DFT results

crystal, symmetry, system, experimental value, functional, remark, maximum atom-resolved spin moment [μB]
FeTa2O6, P42/mnm, -, ordered moment = 4.08 μB (for Fe), PBE+U, -, 3.750
double perovskite NiMnSc2O6, -, -, -, PBE+U, -, 3.130
Co5Pt3Ni2, P2/m, -, -, DFT (LDA), -, 1.652
VHfO4, No. 115, using the HfSnO4 cell parameters, -, DFT-r2SCAN, -, 1.118
AlFeLa2O6, No. 123, external pressure of 20 GPa, -, DFT-PBE, doubtful, 1.931
Cr2I2ClBr3, -, "sheet, +0.5% equibiaxial in-plane strain", -, DFT-HSE06, -, 3.104
GaFeO2Br2, -, sheet, -, DFT-PBEsol, -, 3.654
RbCu2CoO3, Pnma, -, -, DFT-r2SCAN, -, 2.810
FeMg3Sr4F16, No. 8, -, -, DFT-r2SCAN, -, 3.700
pyrochlore gadolinium stannate, -, -, "ordered moment = 6 μB (pyrochlore, for Gd, 0.1 K, powder neutron diffraction)", DFT-PBE, -, 6.776
Cr2Lu3Ge3, No. 63, -, -, DFT-PBE, -, 2.760
Na2CrMnO4, C2/c, -, -, PBE+U, -, 3.880